First-principles data

PtCuPSe2 (space group Cmc21)
functional: PET-OMAD-S (machine-learned potential)
V/N: 18.2 Å³ per atom

RuSi2 (space group P4/mmm)
functional: r2SCAN meta-GGA
V/N: 14.3 Å³ per atom

Al2NiSc (space group Cmcm)
functional: HSE06 hybrid DFT
V/N: 15.8 Å³ per atom

wurtzite indium(III) antimonide
functional: DFT-LDA
V/N: 33.2 Å³ per atom
experiment: InSb (F-43m): volume = 34.12 Å³/atom (diffraction)